Calculated properties

crystal & space group & system & method & remark & result & expt. \\
\hline
SrAl2Ge2O8 & P-3 & - & SevenNet-l3i5 (machine-learned potential) & - & E_f -2.5 eV atom⁻¹ & - \\
CdMgSSe & P-4m2 & - & TASK & - & directional harmonic mean hole mass ⟨1/mh*⟩⁻¹ 0.616 m0 & - \\
AlLuO6Y2 & R-3 & - & HSE12s & - & theoretical band gap 6.2 eV & - \\
ordered Mg0.5Hg0.5S & R-3m & - & r2SCAN+D3(BJ) & - & E_f -1.0 eV atom⁻¹ & - \\
Mg2SiO4 & P-3m1 & +3% biaxial strain in the (0001) plane & DFT-HSE06 & - & theoretical lowest direct band-gap energy E_dir 6.332 eV & unstrained Mg2SiO4 (forsterite, Pnma): band gap 8.7 eV (300 K, normal-incidence specular reflectance) \\
Zr3MoIr2 & Cmmm & on the lattice of Ti3MoIr2 & DFT-PBEsol & without LO-TO splitting & highest optical phonon frequency at Γ 307 cm⁻¹ & - \\
AlC2Ta3 MAX phase & - & - & r2SCAN+SOC & - & D(E) averaged from about 0.4 eV below to about 0.4 eV above EF 0.171 states/eV per atom & - \\
Lu2S3 & R-3 & - & RS-DDH & - & theoretical lowest direct band-gap energy E_dir 3.963 eV & - \\
AlCo4Ti3 & Im-3m & using the Co4Ti3Fe cell parameters & PBEsol+DMFT & - & theoretical band gap 0.0 eV & - \\
ordered AlP0.6Sb0.4 & R3m & - & DFT-HSE06 & - & E_f -0.5 eV atom⁻¹ & - \\
BeHg4SSe4 & R3m & - & DFT-HSE06 & - & E_f -0.3 eV atom⁻¹ & - \\
ordered HgGeP1.5As0.5 & C2 & - & DFT-r2SCAN & without LO-TO splitting & highest optical phonon frequency at Γ 371 cm⁻¹ & - \\
SrAg2Te2 & P-3m1 & - & DFT-PBEsol & - & effective mass of electrons 0.10 m0 & - \\
LuTiNO2 & I212121 & - & DFT-PBEsol & - & directional harmonic mean hole mass ⟨1/mh*⟩⁻¹ 0.832 m0 & - \\
NiSi2 & Fm-3m & - & r2SCAN+rVV10 & - & volume per atom 13 Å3/atom & volume 13.17 Å³/atom (diffraction) \\
Mo3Ir & Pm-3n & - & HSEsol & - & volume per atom 15 Å3/atom & - \\
NiPdSi2 & Pmn2_1 & - & DFT-PBEsol & without LO-TO splitting & highest optical phonon frequency at Γ 435 cm⁻¹ & - \\
VTiSiC3 & P3m1 & at 1.5 GPa & DFT-r2SCAN & - & volume per atom 11 Å3/atom & - \\
CuSiY & P-6m2 & - & DFT-HSE06 & doubtful: it includes the strain energy of another functional's geometry & E_f -0.7 eV atom⁻¹ & - \\
MgSe6Ta2 & Imm2 & - & DFT-HSE06 & - & E_f -0.7 eV atom⁻¹ & - \\
NiRu2Sc3 & P4/mmm & - & DFT-PBEsol & - & bulk resistivity at room temperature 7 micro-ohm cm & - \\
Al2InN3 & P-3m1 & uniaxial [1-100] strain of +2% & B3LYP & - & theoretical band gap 4.0 eV & - \\
Mo3Pd & Pm-3n & - & mBEEF & - & D(E) averaged from about 0.2 eV below to about 0.2 eV above EF 0.945 states/eV per atom & - \\
HfPd2Pt & P4/mmm & - & DFT (LDA) & - & theoretical band gap 0.0 eV & - \\
O4SnSr2 & Cmce & - & DFT-HSE06 & - & theoretical band gap 4.7 eV & optical gap 4.6 eV (roughly, at an unstated temperature, by optical absorption) \\
ordered In0.5Ga0.5BN2 & Amm2 & - & DFT-HSE06 & - & wavenumber of the lowest-lying optical phonon at the Brillouin zone centre (negative if imaginary) 124.6 cm⁻¹ & - \\
InAlBi2 & I-42d & - & DFT-r2SCAN & - & wavenumber of the lowest-lying optical phonon at the Brillouin zone centre (negative if imaginary) 31.80 cm⁻¹ & - \\
CdMgS3Zn & P1 & - & DD-r2SCANH & - & theoretical band gap 4.0 eV & - \\
GeOSr3 & Imma & - & revPBE0 & - & volume per atom 26 Å3/atom & GeOSr3 (Pnma): volume 25.73 Å³/atom (diffraction) \\
Ca2F2FeO2 & I4/mmm & - & DFT-HSE06 & without LO-TO splitting & highest optical phonon frequency at Γ 586 cm⁻¹ & - \\
GePb2Si2C4Sn & P1 & +1% uniaxial strain along [001] & LAK & - & theoretical lowest direct band-gap energy E_dir 0.920 eV & - \\
B2Ba2CaO2Se4 & P-1 & - & DFT-r2SCAN & - & effective mass of electrons 0.84 m0 & - \\